Simulation summary

DFT (PBEsol) run on HfTi2Mo in Immm finished: mean density of states in a window of roughly ±0.2 eV centred on E_F = 1.169 states/eV per atom, mean magnitude of the group velocity on the Fermi surface = 3.025 10⁵ m/s, Voigt–Reuss–Hill shear modulus = 58.06 GPa, E_VRH = 152.2 GPa, polycrystalline Poisson's ratio ν (Hill average) = 0.311, isotropic aggregate V_P = 4.888 km/s
DFT (PBEsol) run on orthorhombic MnWB4 in Immm, orthorhombic finished: mean density of states in a window of roughly ±0.2 eV centred on E_F = 0.497 states/eV per atom, spin polarization near the Fermi level = 19.59 %, highest spin magnetic moment among all atomic sites = 2.545 Bohr magnetons
DFT (PBEsol) run on monoclinic TaVGe2Si2 in C2/m, monoclinic finished: mean density of states in a window of roughly ±0.2 eV centred on E_F = 0.344 states/eV per atom, Voigt–Reuss–Hill shear modulus = 132.8 GPa, E_VRH = 316.0 GPa, direction-averaged Drude plasma frequency = 4.970 eV, (ρλ)_avg over directions = 13.03 10⁻¹⁶ Ω m², polycrystalline Poisson's ratio ν (Hill average) = 0.189
AM05 run on cubic Zr3MnO in Pm-3m, cubic finished: mean density of states in a window of roughly ±0.2 eV centred on E_F = 0.848 states/eV per atom, spin polarization near the Fermi level = -15.09 %, highest spin magnetic moment among all atomic sites = 3.205 Bohr magnetons
DFT (PBEsol) run on TaAu3 in P4/mmm finished: mean density of states in a window of roughly ±0.2 eV centred on E_F = 0.527 states/eV per atom, mean magnitude of the group velocity on the Fermi surface = 6.735 10⁵ m/s, direction-averaged Drude plasma frequency = 6.622 eV, intraband plasma energy for polarisation parallel to the basal plane = 7.224 eV, c-axis Drude plasma frequency = 5.214 eV, (ρλ)_avg over directions = 8.615 10⁻¹⁶ Ω m²
DFT (PBEsol) run on orthorhombic MgZnAl in Imma, orthorhombic finished: mean density of states in a window of roughly ±0.2 eV centred on E_F = 0.377 states/eV per atom, direction-averaged Drude plasma frequency = 7.751 eV, (ρλ)_avg over directions = 8.978 10⁻¹⁶ Ω m²
DFT-LDA run on Hf2Ti2CN3 in Pmmm finished: mean density of states in a window of roughly ±0.2 eV centred on E_F = 0.341 states/eV per atom
r2SCAN meta-GGA run on hexagonal ScZn2 in P-62m, hexagonal finished: mean density of states in a window of roughly ±0.2 eV centred on E_F = 0.429 states/eV per atom
DFT (PBEsol) run on tetragonal TaPt3 in P4/mmm, tetragonal finished: mean density of states in a window of roughly ±0.2 eV centred on E_F = 0.771 states/eV per atom, mean magnitude of the group velocity on the Fermi surface = 5.478 10⁵ m/s, Voigt–Reuss–Hill shear modulus = 100.8 GPa, E_VRH = 268.9 GPa, C11 = 435.7 GPa, C12 = 154.5 GPa
r2SCAN meta-GGA run on trigonal VWC in P31m, trigonal finished: mean density of states in a window of roughly ±0.2 eV centred on E_F = 0.507 states/eV per atom
DFT (PBEsol) run on PtPd2In in P4/mmm finished: mean density of states in a window of roughly ±0.2 eV centred on E_F = 0.807 states/eV per atom, mean magnitude of the group velocity on the Fermi surface = 3.615 10⁵ m/s, Voigt–Reuss–Hill shear modulus = 58.26 GPa, E_VRH = 158.7 GPa, C11 = 238.3 GPa, C12 = 163.4 GPa
DFT (PBEsol) run on orthorhombic TiMo2Sn in Ama2, orthorhombic finished: mean density of states in a window of roughly ±0.2 eV centred on E_F = 0.572 states/eV per atom, Voigt–Reuss–Hill shear modulus = 90.37 GPa, E_VRH = 235.3 GPa, polycrystalline Poisson's ratio ν (Hill average) = 0.302, isotropic aggregate V_P = 5.917 km/s, polycrystalline transverse sound velocity = 3.151 km/s
r2SCAN meta-GGA run on Ba2Al4Si3Ge in P-4m2 finished: mean density of states in a window of roughly ±0.2 eV centred on E_F = 0.330 states/eV per atom
optB86b-vdW run on hexagonal YbHgSn in P63mc, hexagonal, -2% biaxial strain in the (0001) plane (remark: doubtful) finished: mean density of states in a window of roughly ±0.2 eV centred on E_F = 0.173 states/eV per atom
DFT (PBEsol) run on orthorhombic Sn7C in Pmm2, orthorhombic finished: mean density of states in a window of roughly ±0.2 eV centred on E_F = 0.222 states/eV per atom
r2SCAN meta-GGA run on orthorhombic Ti6Cd2Cu in Fmmm, orthorhombic, +2.25% uniaxial strain along [010] finished: mean density of states in a window of roughly ±0.2 eV centred on E_F = 0.773 states/eV per atom
AM05 run on FeAu3 in Pmmn, on the lattice of TaAu3 finished: mean density of states in a window of roughly ±0.2 eV centred on E_F = 0.822 states/eV per atom, spin polarization near the Fermi level = -65.47 %, highest spin magnetic moment among all atomic sites = 3.153 Bohr magnetons; vs experiment: unstrained FeAu3 (alloy, Fm-3m): ordered moment = 3 μB (for Fe, SQUID magnetometry)
HSEsol run on orthorhombic MoRhAl in Imm2, orthorhombic, on the lattice of MoRhCu finished: mean density of states in a window of roughly ±0.2 eV centred on E_F = 0.479 states/eV per atom, mean magnitude of the group velocity on the Fermi surface = 4.943 10⁵ m/s
HSE06 hybrid DFT run on orthorhombic Mo3Ru2Cu3 in Amm2, orthorhombic finished: mean density of states in a window of roughly ±0.2 eV centred on E_F = 0.585 states/eV per atom
optB88-vdW run on Nb2Mo2CN2 in Imm2 finished: mean density of states in a window of roughly ±0.2 eV centred on E_F = 0.456 states/eV per atom
DFT (PBEsol) run on orthorhombic Cu2As in Immm, orthorhombic finished: mean density of states in a window of roughly ±0.2 eV centred on E_F = 0.282 states/eV per atom, mean magnitude of the group velocity on the Fermi surface = 7.996 10⁵ m/s, direction-averaged Drude plasma frequency = 6.138 eV, (ρλ)_avg over directions = 11.27 10⁻¹⁶ Ω m²
HSE06 hybrid DFT run on orthorhombic MgPtPdSn in Pmmm, orthorhombic finished: mean density of states in a window of roughly ±0.2 eV centred on E_F = 0.296 states/eV per atom, mean magnitude of the group velocity on the Fermi surface = 10.22 10⁵ m/s
DFT-LDA run on Ga2Se2Te in Immm (remark: doubtful) finished: mean density of states in a window of roughly ±0.2 eV centred on E_F = 0.444 states/eV per atom
HSE12s run on cubic TiPdCuGa in F-43m, cubic finished: mean density of states in a window of roughly ±0.2 eV centred on E_F = 0.318 states/eV per atom, mean magnitude of the group velocity on the Fermi surface = 4.387 10⁵ m/s, Voigt–Reuss–Hill shear modulus = 40.33 GPa, E_VRH = 111.5 GPa, C11 = 170.5 GPa, C12 = 151.6 GPa